First-principles data

| crystal | space group | case | observed | method | result |
|---|---|---|---|---|---|
| ScLaLi$_{2}$O$_{4}$ | I$\bar{4}$2m, No. 121 | - | - | HSE | calculated E$_{g}$ 6.07 eV |
| ThRh3 | Pm-3m | - | - | r²SCAN | shear modulus G 79 GPa; E-modulus 206 GPa |
| Mg$_{10}$C$_{9}$N$_{18}$Cl$_{2}$ | P$\bar{3}$m1, No. 164 | - | - | r²SCAN+rVV10 | total magnetic moment per atom 0.00 μB per atom |
| PbZrO3 | Pnma | (111) surface | - | r²SCAN | surface energy γ 1.02 J/m² |
| NaTiO$_{4}$H$_{3}$ | R$\bar{3}$, No. 148 | - | - | r²SCAN+rVV10 | hole self-trapping energy 1.13 eV; hole polaron level depth (ε$_{pol}$ − E$_{VBM}$) 2.76 eV; energy level above the VBM of a hole self-trapped on O 2.76 eV |
| YHfRe3Os | P63mc | (11-21) surface | - | r²SCAN | surface energy γ 2.79 J/m² |
| Zr$_{5}$Y$_{2}$N$_{8}$ | R$\bar{3}$m, No. 166 | - | - | r²SCAN | K$_{0}$ 205 GPa |
| TiZnAl2 | P4/mmm | - | TiZnAl2 (alloy, Pm-3m): formation enthalpy = -140 kJ/mol (300 K, direct drop calorimetry) | r²SCAN | ΔE$_{f}$ -0.42 eV/atom |